Simulation summary

hybrid DFT (HSE06) gives Pt2Fe (space group I41/amd, #141) (spins alternating (110) planes) a volume of 14.7 Å³/atom.

Experiment gives SbGaCl6 (P21/c) a volume of 29.48 Å³/atom (diffraction). hybrid DFT (HSE06) predicts that SbGaCl6 (space group R-3, #148) has a volume of 24.9 Å³/atom.

DFT (LDA) gives CaY2O4 (space group Fd-3m) a volume of 15.1 Å³/atom.

DFT (PBEsol) gives AgCO3 (space group R-3c, #167) (+1% biaxial strain in the (0001) plane) a volume of 11.3 Å³/atom.